Calculated properties

Calculations on RuIrPtNiAl₄ (Pmmm, No. 47) with r2SCAN yield a transverse sound velocity v_t of the polycrystalline aggregate of 3.115 km s⁻¹ and a Debye temperature (elastic) of 439.0 K.
Calculations on intermetallic NiPt (R-3m, No. 166) with PBE yield an average volume per atom of 13.6 Å³/atom.
With PBEsol, we obtain for N_C (next to 2 Si and 2 Sn) in Sn₄Si₄C₅Ge₃ (Pm, No. 6) (1-in-10 replacement) a D(E) averaged from about 0.4 eV below to about 0.4 eV above E_F of 0.167 states/eV per atom.
Calculations on the GeSi₅(100) surface (Imm2, No. 44) (3.9-Å-thick slab passivated with hydrogen) with PBE yield a z_max − z_min of the non-H nuclei in the slab of 1.944 Å and a smallest separation between two non-hydrogen atoms of 2.351 Å.
Calculations on Mg6P3As (R-3m) with PBEsol yield an enthalpy of formation of -0.46 eV/atom.
Calculations on a slab model of the (100) surface of intermetallic RuNi (~8 Å thick ({111} of the parent cubic lattice), outermost Ni replaced by Co) with LDA yield a ⟨d_NN⟩ of 2.495 Å, a geometric thickness (center to center of the outermost atoms) of 6.192 Å and a distance from a substituted site to the nearest host atom in the film of 2.487 Å.
With PBEsol, we obtain for a slab model of the (100) surface of intermetallic PdAg₃ (film thickness ~10 Å) a D(E) averaged from about 0.2 eV below to about 0.2 eV above E_F of 0.293 states/eV per atom.
With r2SCAN, we obtain for Bi₂NbVO₈ (bismuth niobium vanadium oxide) (I-4m2, No. 119) an average volume per atom of 15.0 Å³/atom.
With SCAN, we obtain for the (11-20) facet of InGaAlSb₃ (indium gallium aluminum antimonide) (P3m1, No. 156) (film thickness 4.4 Å) (remark: doubtful: it includes the strain energy of another functional's geometry) a surface energy γ of 0.46 J m-2.
With optB88-vdW, we obtain for Sn_Sb (next to 2 Al and 2 Ga) in GaAl₃Sb₄ (gallium aluminum antimonide) (P-4m2, No. 115) (1-in-16 replacement) a calculated maximum bandgap in the neighbourhood of the Fermi energy of 0.822 eV and a calculated highest occupied to lowest unoccupied eigenvalue gap of 0.000 eV.
Calculations on Ti₂MnFe₉N₃ (titanium manganese iron nitride) (P-3m1, No. 164) with LDA (remark: doubtful: it includes the strain energy of another functional's geometry) yield an enthalpy of formation of -0.49 eV/atom.
With rev-vdW-DF2, we obtain for As substituting for C (site 1 of 3) in Ti6C5N (C2/m) (1 in 15) a D(E) averaged from about 0.4 eV below to about 0.4 eV above E_F of 0.231 states/eV per atom.
With PBEsol, we obtain for Cd_In in In₂PAs (P-4m2, No. 115) (6.25% Cd doping) a calculated highest occupied to lowest unoccupied eigenvalue gap of 0.000 eV.
Calculations on RhCo (R-3m) with r2SCAN yield a D(E) averaged from about 0.2 eV below to about 0.2 eV above E_F of 1.038 states/eV per atom, a mean Fermi velocity ⟨v_F⟩ of 4.169 10⁵ m/s, a spin polarization near the Fermi level of -62.86 % and a max. atomic spin moment m_s of 2.206 μ_B.
Calculations on intermetallic Fe₂Ni₃ (C2/m, No. 12) with PBE yield a calculated energy gap of 0.00 eV.
Calculations on intermetallic VCo₂Ni (R-3m, No. 166) with LDA yield a D(E) averaged from about 0.4 eV below to about 0.4 eV above E_F of 0.950 states/eV per atom and a max. atomic spin moment m_s of 0.000 μ_B.
Calculations on the PdSeS(100) surface (Pca2₁, No. 29) (film thickness 11.4 Å) with PBEsol yield a work function φ of 5.14 eV.
Calculations on P_C in PbGeCSi (R3m, No. 160) (25% P doping) with PBE yield a D(E) averaged from about 0.4 eV below to about 0.4 eV above E_F of 0.187 states/eV per atom.
Measurements on NaCl (Fm-3m) find an electron affinity of 0.8 eV (published photoelectric threshold minus luminescence-excitation gap). Calculations on the (110) facet of halite (table salt) (film thickness 11.9 Å) with HSE06@PBE yield a CBM depth below vacuum of 1.64 eV.
Calculations on a neutral Nb-on-Al antisite in Nb2AlC MAX phase (P63/mmc) (32-atom cell) with PBE yield a D(E) averaged from about 0.4 eV below to about 0.4 eV above E_F of 0.432 states/eV per atom.
Experimentally, NiSi (Pnma) has a = 5.15, b = 3.35, c = 5.6 Å (powder, X-ray diffraction, on the paper's own axes). Calculations on MnP-type NiSi (Pnma) with PBE yield an a of 5.186 Å, a b-axis length of 3.357 Å and a cell length c of 5.618 Å.
With PBEsol, we obtain for the (11-20) facet of melonite (nickel ditelluride) (film thickness 9.6 Å) a D(E) averaged from about 0.2 eV below to about 0.2 eV above E_F of 0.572 states/eV per atom.
Calculations on La substituting for Ba (site 2 of 2) in Ba3P4 (Cc) (1 in 12) with r²SCAN+rVV10 yield a substitution energy E_sub of 0.01 eV.
Calculations on the (100) facet of Li₂GeO₃ (lithium metagermanate) (Cmc2₁, No. 36) (film thickness 9.7 Å) with LAK (remark: doubtful: it includes the strain energy of another functional's geometry) yield a surface energy γ of 0.73 J m-2.